Calculated properties

With DFT (r2SCAN), we obtain for SrMgAg2In2 (P-3m1, no. 164) (+0.5% (0001) biaxial strain) a V/N of 25.1 Å^3/atom. Calculations on NaLa2TlSe3S (C2/m, no. 12) (C2/m chemical order, 50% hetero-pairs) with DFT-PBEsol yield a V/N of 29.0 Å^3/atom. With rev-vdW-DF2, we obtain for Sb4Te3 (R-3m) (-2.25% biaxial strain in the (0001) plane) a V/N of 31.6 Å^3/atom. Measurements on unstrained Sb4Te3 (R-3m) find a volume of 31.50 Å³/atom (293 K, diffraction). Calculations on C12H4I4Se2S4 (P-1) with BEEF-vdW yield a V/N of 21.1 Å^3/atom. With DFT (LDA), we obtain for InAlCl6 (C2) a V/N of 22.7 Å^3/atom. With MACE-MPA-0 (machine-learned potential), we obtain for Pb3ZrTiRuO9 (Amm2) (+2.4% biaxial strain in the (100) plane) a V/N of 14.0 Å^3/atom. With DFT (r2SCAN), we obtain for Sb3AlN2As2 (P3m1) a V/N of 23.4 Å^3/atom. With DFT (r2SCAN), we obtain for Ca5Au4Ga (P4/mmm, no. 123) a V/N of 23.7 Å^3/atom. Calculations on TaMoS2Te2 (P3m1, no. 156) with r2SCAN+D3(BJ) yield a V/N of 22.0 Å^3/atom. With AM05, we obtain for FeAs3O7 (C222_1, no. 20) (remark: not the ground state) a V/N of 11.0 Å^3/atom. With SevenNet-0 (machine-learned potential), we obtain for HfZrTi2O8 (Cm, no. 8) a V/N of 13.3 Å^3/atom. Calculations on FeGe2 (iron digermanide) (I4/mcm, no. 140) (+0.75% [001] uniaxial strain) with PET-OMat-S (machine-learned potential) yield a V/N of 14.6 Å^3/atom. Calculations on SNF (P-42_1c, no. 114) with PET-OMat-S+D3(BJ) (machine-learned potential) yield a V/N of 14.7 Å^3/atom. Calculations on TiCo4Al3 (P4/mmm, no. 123) with DFT-PBEsol yield a V/N of 11.6 Å^3/atom. With DFT (r2SCAN), we obtain for Ga2AlN3 (C222, no. 21) a V/N of 11.1 Å^3/atom. With DFT (r2SCAN), we obtain for Co4CuAl5 (R-3m, no. 166) (+1% (0001) biaxial strain) a V/N of 11.7 Å^3/atom. Calculations on Ti6TlInN2 (P4/mmm, no. 123) with PET-OMAD-S (machine-learned potential) yield a V/N of 14.3 Å^3/atom. With DFT (r2SCAN), we obtain for Cd6Hg2Se5Te3 (P3m1, no. 156) a V/N of 31.4 Å^3/atom. Calculations on Sc6Ni2Ga3Sn (I4mm) with DFT-PBEsol yield a V/N of 17.8 Å^3/atom. Calculations on NpOs2Si2 (I4/mmm, no. 139) with DFT (r2SCAN) yield a V/N of 16.9 Å^3/atom. With DFT (r2SCAN), we obtain for Hf2Si (P-62m) a V/N of 18.9 Å^3/atom. Calculations on NbCoCu4 (F-43m, no. 216) with BEEF-vdW yield a V/N of 12.9 Å^3/atom. Calculations on Mg2SnCdSe4 (C2/m, no. 12) (+1.5% (010) biaxial strain) with hybrid DFT (HSE06) yield a V/N of 23.2 Å^3/atom. Calculations on Cd2SnS3 (P-3m1, no. 164) with MACE-MPA-0 (machine-learned potential) yield a V/N of 22.2 Å^3/atom. With DFT (r2SCAN), we obtain for Ti2NbN3 (Immm, no. 71) (-2% (010) biaxial strain) a V/N of 9.6 Å^3/atom. With GFN1-xTB (tight binding), we obtain for BiGa3N4 (Pmm2, no. 25) a V/N of 14.4 Å^3/atom. With rVV10, we obtain for TaCoS5 (Cmcm, no. 63) a V/N of 18.6 Å^3/atom. Calculations on cubic Ba2BiTaO6 (Fm-3m) with PET-OMat-S (machine-learned potential) yield a V/N of 16.4 Å^3/atom. With DFT (r2SCAN), we obtain for YNbSe4 (I41/a) a V/N of 26.5 Å^3/atom. With DFT-PBEsol, we obtain for Pb3Sn3S4Se2 (P3m1, no. 156) a V/N of 25.5 Å^3/atom. Calculations on CoNiSi2 (P2_1, no. 4) with DFT-PBEsol yield a V/N of 10.8 Å^3/atom. Calculations on magnesium aluminate spinel (Fd-3m, no. 227) (+1.5% [111] uniaxial strain) with DFT-PBEsol yield a V/N of 9.6 Å^3/atom. In experiments on unstrained MgAl2O4 (Fd-3m), the volume is 9.87 Å³/atom (diffraction).